Calculated properties

* AuPd2Sr4 in R3m, R3m order with 75% unlike pairs: GGA-PBEsol volume 29.1 A^3/atom
* Ba5Pt2Sn in I4/mcm: GGA-PBEsol volume 35.0 A^3/atom
* Fe3N2 in I4/mmm, spins ferromagnetic: r²SCAN net magnetic moment μ 1.80 μB/atom
* Zr3C in P6_322: SevenNet-0 (machine-learned potential) (remark: without LO-TO splitting) highest-frequency Γ mode without LO–TO splitting 549 cm^-1
* Heusler GaCo2Fe, +1.6% biaxial strain in the (001) plane: r²SCAN volume 11.5 A^3/atom; vs measured: unstrained GaCo2Fe (Fm-3m): volume = 11.80 Å³/atom (diffraction)
* BaHgSi in P63/mmc: HSE (remark: doubtful: it includes the strain energy of another functional's geometry) formation energy from the elements -0.44 eV per atom
* C8H6S2 in P21/c: evGW@r2SCAN calculated direct band gap 5.046 eV
* Pt3CuAl2 in P3m1: r²SCAN electronic DOS in a window of about ±0.2 eV centered on the Fermi energy 0.401 states/eV per atom, isotropic shear modulus μ (Hill approximation) 54.27 GPa, polycrystalline Young's modulus (Hill) 148.1 GPa, C11 242.1 GPa, C12 152.0 GPa, C13 132.0 GPa